First-principles data

We ran revPBE+D3(BJ) on the antifluorite Li2S(111) surface [Fm-3m, #225] (slab thickness = 6.6 Å) and found that its ionization energy is 4.7 eV.

We ran optB86b-vdW on a (11-20) slab of GaLiTe2 (ca. 11 Å thick, in the ordered crystal's own setting, outermost Te sites occupied by Se) and found that its ionization energy is 5.3 eV.

We ran r²SCAN on the (110) surface of Ge2N2O [Cmc21] (9.8 Å film) and found that its ionization energy is 6.8 eV.

When the (10-10) surface of greenockite (CdS) (slab thickness = 14.3 Å) is calculated with revPBE+D3(BJ), the ionization energy is 5.8 eV. Experiment gives CdS (P63mc) an ionisation energy of 7.21 eV.

We ran HSE06@PBE on an isolated sheet of α-GeSe [Pnma, #62] (2-layer) and found that its ionization energy is 4.9 eV. Experiment gives GeSe (orthorhombic (GeS-type, Pnma)) an ionisation energy of 5.47 eV (photoemission).

When an isolated sheet of BiSb3Se6 is calculated with PBEsol+D3(BJ), the ionization energy is 5.7 eV.

We ran GGA-PBEsol on the TiO2-II(001) surface (slab thickness = 4.9 Å) and found that its ionization energy is 7.0 eV. Experiment gives TiO2 (P42/mnm) an ionisation energy of 7.57 eV (single crystal, (001) face, UPS work function plus XPS valence-band edge).

When a (110) film of GaP (about 8 Å thick, with As for the outermost P) is calculated with GGA-PBEsol, the ionization energy is 5.0 eV.

We ran HSE06@PBE on an isolated sheet of GaAl3In2Se4S2 (remark: doubtful) and found that its ionization energy is 6.3 eV.

When the thortveitite-type In2Ge2O7(110) surface (slab thickness = 15.7 Å) is calculated with PBE0@PBE, the ionization energy is 9.2 eV.

When the TiC(0001) surface [P63/mmc, #194] (slab thickness = 4.3 Å) is calculated with rVV10, the ionization energy is 4.6 eV.

When the Zn2Mg2S3Se(11-20) surface [P3m1, #156] (slab thickness = 7.9 Å) is calculated with r²SCAN, the ionization energy is 6.2 eV.

We ran HSE06+D3(BJ) on the ordered Sr0.5Ca0.5O(11-20) surface [P-6m2, #187] (slab thickness = 3.4 Å) and found that its ionization energy is 2.5 eV.

We ran HSE06+D3(BJ) on the (0001) surface of low quartz (SiO2) (slab thickness = 5.5 Å) and found that its ionization energy is 9.5 eV. As measured, SiO2 (amorphous) has an ionisation energy of 9.4 eV.

When the Ca4PSbO(100) surface [I4mm, #107] (slab thickness = 4.5 Å) is calculated with GGA-PBEsol, the ionization energy is 2.6 eV.

We ran PBE0@PBE on the NaCl(001) surface (slab thickness = 5.6 Å) and found that its ionization energy is 8.3 eV. Experiment gives NaCl (Fm-3m) an ionisation energy of 9 eV.

When the ordered Sc0.5Al0.5N(110) surface [P4/mmm, #123] (slab thickness = 4.3 Å) is calculated with r²SCAN, the ionization energy is 3.7 eV.

When the Cs2Se3(100) surface [Cmc21, #36] (slab thickness = 12.2 Å) is calculated with GGA-PBEsol, the ionization energy is 4.4 eV.

We ran GGA-PBEsol on the (010) surface of LiAgTa2Te6 [C2/m] (7.3 Å film) and found that its ionization energy is 4.9 eV.

We ran GGA-PBE on a (0001) slab of Al2O3 (ca. 11 Å thick, outermost aluminum exchanged for scandium) and found that its ionization energy is 3.0 eV.

We ran GGA-PBEsol on the vacancy-ordered double perovskite ZrCs2I6(111) surface (slab thickness = 20.0 Å) and found that its ionization energy is 5.5 eV.

We ran GGA-PBE on the ZnMnOS(11-20) surface [P3m1, #156] (slab thickness = 5.5 Å) and found that its ionization energy is 4.6 eV.

When the YLaO3(010) surface [P21/m, #11] (slab thickness = 5.6 Å) is calculated with vdW-DF-C09, the ionization energy is 3.7 eV.

We ran r²SCAN+D3(BJ) on an isolated sheet of rhombohedral Sb2Se3 (layer count 1) and found that its ionization energy is 5.6 eV. In experiments on Sb2Se3 (orthorhombic, Pbnm setting, Pnma), the ionisation energy is 5.13 eV ((100) face, XPS valence band edge and secondary electron cut-off).

We ran GGA-PBEsol on the (100) surface of Bi2Se3 [Pnma] (11.7 Å film) and found that its ionization energy is 5.3 eV.

When the ordered Ga0.75Al0.25N(010) surface [Cm, #8] (slab thickness = 8.0 Å) is calculated with WC, the ionization energy is 5.7 eV.

When the Pb7S6Se(100) surface [C2/m, #12] (slab thickness = 8.6 Å) is calculated with GGA-PBEsol, the ionization energy is 4.7 eV.

We ran HSE03 on an isolated sheet of BN [Fmm2, #42] (2-layer) and found that its ionization energy is 6.4 eV.

When the ordered In0.5Ga0.5N(11-20) surface [R3m, #160] (slab thickness = 5.1 Å) is calculated with GGA-PBE, the ionization energy is 5.1 eV.

We ran r²SCAN on the InN(10-10) surface (slab thickness = 9.3 Å) and found that its ionization energy is 5.2 eV.

We ran GGA-PBE on the CdGeN2(11-20) surface [R3m, #160] (slab thickness = 8.4 Å) and found that its ionization energy is 5.2 eV.

When the (10-10) surface of wurtzite ZnS [P63mc] (6.6 Å film) is calculated with GGA-PBE, the ionization energy is 5.9 eV. When ZnS (phase not stated) is measured, the ionisation energy is 7.5 eV.